- perovskite KMgF3 in Pm-3m: r²SCANh static k value 6; vs measured: static permittivity = 5.39 (single crystal, infrared reflectivity at room temperature)
- scheelite-type lead(II) tungstate: r²SCAN0 static k value 26; vs measured: static permittivity = 21.4 (ceramic, microwave frequency)
- rhombohedral neodymium aluminate (NdAlO3) in R-3c, rhombohedral: r²SCAN+D3 static k value 22; vs measured: static permittivity = 22.5 (approximate)
- antiferroelectric orthorhombic lead hafnate: r²SCAN+D4 static k value 94; vs measured: static permittivity = 90 (powder)
- C in Fd-3m: PBE+D3 static k value 6; vs measured: static permittivity = 5.7 (diamond, dc)
- corundum-type Mg4Ta2O9: BLYP static k value 14; vs measured: static permittivity = 10 (ceramic, microwave frequency)
- stibnite (antimony(III) sulfide): PBE0 static k value 81; vs measured: static permittivity = 15 (stibnite, in the basal plane, 298 K, at 1 kHz)
- gadolinium aluminate perovskite: DFT-LDA static k value 19; vs measured: static permittivity = 14.7 (orthorhombic perovskite, ceramic, 298 K, microwave (X-band), sintered up to 97% dense, post-resonator method)